{"compound": "K2WBrCl5", "space_group": "I4mm, no. 107", "method": "PBE", "volume per atom [Å³ per atom]": 28.3}
{"compound": "FeAs2", "space_group": "Pnnm", "method": "PET-OMat-S (machine-learned potential)", "volume per atom [Å³ per atom]": 15.3, "experimental value": "volume = 15.19 Å³/atom (diffraction)"}
{"compound": "ordered Hf0.25Zr0.75S2", "space_group": "P1, no. 1", "method": "PBEsol", "volume per atom [Å³ per atom]": 19.4}
{"compound": "Cd4ZnSeS4", "space_group": "Cm", "method": "Stillinger-Weber (force field)", "volume per atom [Å³ per atom]": 24.3}
{"compound": "SrZrBi2", "space_group": "R-3m", "method": "PET-OMat-S (machine-learned potential)", "volume per atom [Å³ per atom]": 32.5}
{"compound": "In4AlGa3S3Se5", "space_group": "Pm, no. 6", "method": "PET-OMAD-S+D3(BJ) (machine-learned potential)", "volume per atom [Å³ per atom]": 24.2}
{"compound": "Mn3Sn", "space_group": "P6_3/mmc, no. 194", "method": "PET-OMat-S (machine-learned potential)", "volume per atom [Å³ per atom]": 13.1}
{"compound": "InAl2P3", "space_group": "P3m1, no. 156", "method": "PET-OMat-S (machine-learned potential)", "volume per atom [Å³ per atom]": 22.6}